1. SrPdFeAs2 (space group F222), +2.4% uniaxial strain along [001], other dimensions held: GGA-PBEsol net moment 0.00 μB per atom
2. CaRuPb2O6 (space group R-3), uniaxial strain ε = +3% along [1-100]: r²SCAN+rVV10 net moment 0.20 μB per atom
3. SrMgAg5 (space group I-4m2), -0.5% biaxial strain in the (001) plane: PET-MAD-S 1.6 (machine-learned potential) energy relative to the unstrained cell 0.421 meV/atom, mean in-plane stress, positive in tension -0.652 GPa
4. Cu2ZnGeS2Se2 (space group C2): HSE06 hybrid DFT volume 20.4 Å³ per atom
5. IrCu4Ag (space group P3m1), uniaxial strain ε = +3% along [11-20]: r²SCAN+SOC (remark: doubtful: the average over energy may be far from the value at the Fermi level itself, and can even change the other way) density of states within about 0.2 eV of the Fermi level 0.469 states/eV per atom
6. Mn2FePdNi2 (space group P3m1): DFT-LDA net moment 1.85 μB per atom
7. Sc4Pd5In (space group P4/mmm): SevenNet-l3i5 (machine-learned potential) elastic constant C44 22.77 GPa, Poisson's ratio (Hill average) 0.422, longitudinal speed of sound in a polycrystal 4.262 km/s, transverse speed of sound in a polycrystal 1.568 km/s, elastic Debye temperature 201.1 K
8. HfRh5 (space group Cmmm), -0.5% (001) biaxial strain: HSE06 hybrid DFT volume 14.4 Å³ per atom
9. ordered YTa0.5Nb0.5Pb (space group P-4m2): HSE06 hybrid DFT volume 24.3 Å³ per atom
10. ScPtPd2 (space group P4/mmm): HSE06 hybrid DFT density of states within about 0.2 eV of the Fermi level 0.411 states/eV per atom, mean Fermi velocity 5.834 10⁵ m/s, shear modulus (Hill average) 74.47 GPa, Young's modulus (Hill average) 195.2 GPa, elastic constant C11 236.0 GPa, elastic constant C12 152.8 GPa
11. güggenite (MgCu2O3), applied [100]–[001] shear of +4.5%: AM05 calculated band gap 0.00 eV [measured: unstrained MgCu2O3 (Pmmn): band gap = 1.0 eV]
12. BiSbP2Te6 (space group Cm), -3% (100) biaxial strain: vdW-DF3-opt1 calculated band gap 0.00 eV
13. K2BaIrO4 (space group I-4m2): SCAN largest spin moment on one atom 1.652 μB
14. ordered Sr0.5Ca1.5Si0.5Ge0.5 (space group Pm): MACE-MPA-0+D3(BJ) (machine-learned potential) volume 27.7 Å³ per atom
15. ordered Ga0.625Al0.375As (space group R3m): GFN1-xTB (tight binding) volume 23.1 Å³ per atom
16. Co13Fe3 (space group Amm2): MEAM (force field) (remark: without LO-TO splitting) top optical phonon 298 cm⁻¹
17. RhBiSe (space group P213), +2% (111) biaxial strain: GGA-PBEsol energy relative to the unstrained cell 9.180 meV/atom, mean in-plane stress, positive in tension 3.533 GPa
18. Cs3Rb2CuBiSb (space group R3m): HSE06 hybrid DFT mean electron mass 0.18 electron masses
19. InHOSe (space group P21/m): GGA-PBEsol volume 16.8 Å³ per atom
20. HfS2 (space group Fd-3m): HSEsol calculated smallest direct gap 1.223 eV
21. CuScSeTe (space group R3m): DFT-LDA energy of formation -0.73 eV per atom
22. Ni3HgAlGa (space group Pmmm), -1% (001) biaxial strain: MACE-MPA-0 (machine-learned potential) energy relative to the unstrained cell 0.972 meV/atom, mean in-plane stress, positive in tension -1.165 GPa
23. Ba2SbTaO6 (space group C2/m): GGA-PBEsol volume 15.1 Å³ per atom
24. GaB5N4P2 (space group P-6m2): r²SCAN+rVV10 (remark: doubtful) hole mass (harmonic mean over directions) 0.530 m_e
25. KNiO6I (space group P312), +1.2% uniaxial strain along [0001]: r2SCAN meta-GGA (remark: doubtful) hole mass (harmonic mean over directions) 4.385 m_e
26. orthorhombic AgCNS (space group Pnnm), uniaxial strain ε = +1% along [001]: evGW0@r²SCAN calculated band gap 4.03 eV [measured: AgCNS (C2/c): band gap = 3.4 eV (powder, nanostructure, diffuse reflectance)]
27. ordered In0.75Ga0.25TaO4 (space group C2), lattice fixed to that of In3GaV4O16: HSE06 hybrid DFT calculated band gap 5.69 eV
28. Li2InGaTe4 (space group I-42m): r2SCAN meta-GGA hole mass (harmonic mean over directions) 0.381 m_e
29. Co3Ga2Al (space group I4/mmm): EV93 calculated band gap 0.00 eV
30. Ca4Hf3TiO11 (space group Pm): r2SCAN meta-GGA mean distance from the Ca site to its first shell of neighbours 2.406 Å
31. TiFePd2 (space group I4/mmm): PBEsol+SOC net moment 0.59 μB per atom
32. Ag2SnTe3 (space group Cmc21): SCAN (remark: doubtful: the gap is so narrow that the bands may be crossed or inverted) calculated band gap 0.09 eV [measured: Ag2SnTe3 (phase not stated): band gap = 0.08 eV (electrical)]